Compound	Symmetry	System	Theory	Result	lab value
calcium telluride CaTe	#194	-	r²SCAN	calculated band gap 2.07 eV	CaTe (Fm-3m): optical gap 4.1 eV
Ti5Ru4Al	P4/mmm	-	MACE-MPA-0 (machine-learned potential)	Hill-averaged shear modulus G$_{H}$ 76.98 GPa; VRH-averaged elastic modulus E 202.6 GPa; stiffness matrix element C11 325.0 GPa; stiffness matrix element C12 123.0 GPa; stiffness matrix element C13 139.7 GPa; stiffness matrix element C33 221.2 GPa	-
copper zinc bromide Cu$_{2}$ZnBr$_{4}$	#111	pressure: 3 GPa	HISS	calculated band gap 3.52 eV	-
In$_{6}$N$_{4}$PAs	#156	-	GGA-PBEsol	calculated band gap 0.00 eV	-